With r2SCAN+rVV10, we obtain for a lithium cyanide(110) slab [#62] a surface energy of 0.30 J/m2. Calculations on a Sc2MgGa2(201) slab [#127] with DFT (PBE) yield a surface energy of 1.13 J/m2. Calculations on LaPt [#194] with DFT (PBE) yield a density of 10.29 g/cm³, a cohesive energy of 6.00 eV/atom and a states at Fermi level of 0.60 per eV per atom. Calculations on ZrBiH [#187] with r2SCAN+rVV10 yield a volume of 17.2 Å³/atom. Calculations on NdMg2Ni [Cmcm] with r2SCAN meta-GGA yield a density of 4.65 g/cm³, an energy above competing phases of 106 meV/atom and a states at Fermi level of 0.61 per eV per atom. With VASP (PBEsol), we obtain for zinc-doped AlSb with a dopant concentration of 10^19.5 cm⁻³, annealed at 400 °C after growth at 700 °C, an anion share of 1 and a hydrogen partial pressure of 10^−1 bar a log10 of the holes per cm³ of 19.50, a log10 of the compensating charge per cm³ of 15.75, a log10 of the solubility per cm³ of 20.53 and a supersaturation of -0.490 eV. With r2SCAN meta-GGA, we obtain for Ra5Sc4O11 [#7] (spin-restricted) a density of 6.96 g/cm³ and a cohesive energy of 5.96 eV/atom. Calculations on Pd2MnSn [Fm-3m] with r2SCAN meta-GGA yield a magnetic moment of 1.09 μB/atom. In the lab, it shows a saturation moment per atom of 1.05 μB. With r2SCAN meta-GGA, we obtain for La4Ni2CdSn [#11] a magnetic moment of 0.00 μB/atom. With r2SCAN meta-GGA, we obtain for Sr3ThN3 [Pm-3m] a formation energy of -1.02 eV/atom. With our DFT code and PySCF (periodic CASCI), we obtain for Cr³⁺ in Cs2LiInF6 at P = 3 GPa a ²E level of 1.930 eV, a ⁴T2 absorption of 1.875 eV and an emission energy of 1.342 eV. Calculations on In2O3: In2O3 with 2 Sn added and 3 In removed, in charge state −1, structure 0ec45e with our DFT code (PBEsol) yield an energy from the start of 2.48 eV. Calculations on a Mg2ZnI6(10-12) slab [#162] with r2SCAN+rVV10 yield a surface energy of 0.17 J/m2. Calculations on NaLiS [#129] with HSE06 hybrid DFT yield a magnetic moment of 0.00 μB/atom. With r2SCAN+rVV10, we obtain for Li3BiHS4 [#187] a formation energy of -0.88 eV/atom. With B3LYP-D3(BJ), we obtain for HF in the presence of O=C(O)C(F)F at 10000 Pa and 220 °C (remark: the pressure is the additive's, beside 1,000 Pa of HF) a helper's saddle energy on nitride of -0.40 eV and a helper's saddle energy on oxide of 0.24 eV. Calculations on a BaAg(102) slab [#62] with r2SCAN meta-GGA yield a work function of 2.45 eV. With r2SCAN meta-GGA, we obtain for NiZnP [#62] a magnetic moment of 0.00 μB/atom. With r2SCAN meta-GGA, we obtain for the (10-13) surface of AlB2-type MgB2 [P6/mmm] a surface energy of 2.00 J/m2. Calculations on a 4H-SiC sample with 10^20.15 aluminum impurity atoms per cubic centimeter, grown at an anion share of 1 and a temperature of 2100 °C with HSE06 defect energies in mass action yield a log10 of the holes per cm³ of 19.13, a log10 of the compensating charge per cm³ of 17.18 and a supersaturation of -0.0406 eV. With DFT (PBE), we obtain for Re (10-11) twin with Ni and Si a boundary energy of -0.404 J/m², a work of separation of 5.39 J/m², an embrittling potency of 0.878 eV per solute and a segregation energy of the least bound solute of -0.609 eV. Calculations on HfO2: monoclinic HfO2 with 1 C and 1 F added, and 3 O removed, in charge state −1, structure 6a8d27 with our DFT code (PBEsol) yield an energy from the start of -0.59 eV. With r2SCAN+rVV10, we obtain for CaScAu2 [#225] a volume of 20.7 Å³/atom. With r2SCAN meta-GGA, we obtain for Cs2Pt7 [P6/m] a formation energy of -0.07 eV/atom. Calculations on Be4P6N12Te [#217] with HSE06 hybrid DFT yield a calculated band gap of 4.94 eV. With r2SCAN+rVV10, we obtain for TiBrCl [#164] a magnetic moment of 0.00 μB/atom. Calculations on Ge3SiO8 [#14] (gap: HSE06, wavelength: 589, thickness: 500) with r2SCAN with independent particles and HSE06's gap, at long wavelengths yield a long-wave refractive index by independent particles of 1.87 and a long-wave birefringence by independent particles of 0.082. With r2SCAN+rVV10, we obtain for an AcPd2Pb(001) slab [#51] a work function of 3.59 eV. With our DFT code (r2SCAN), we obtain for GaAs with 10^18.05 zinc dopant atoms per cubic centimetre, synthesized at 800 °C with the anion share set to 0.7 a log10 of the holes per cm³ of 17.99, a log10 of the solubility per cm³ of 20.67 and a supersaturation of -1.20 eV. With r2SCAN+rVV10, we obtain for CsTmS2 [#194] a formation energy of -2.17 eV/atom. Calculations on Na4SiO4 [I41/a] with r2SCAN meta-GGA yield a magnetic moment of 0.00 μB/atom. Calculations on NiBe4Al [#216] (pH: 7) with a Pourbaix diagram (r2SCAN, with tabulated energies of ions and oxides) yield a driving force to decompose in water at pH 7 and 0 V of 2.83 eV per atom, a share of its atoms other than O and H that dissolve or leave as gas at pH 7 and 0 V of 0.0 % and a volume of the solids with oxygen that it turns into at pH 7 and 0 V, over its own of 1.4.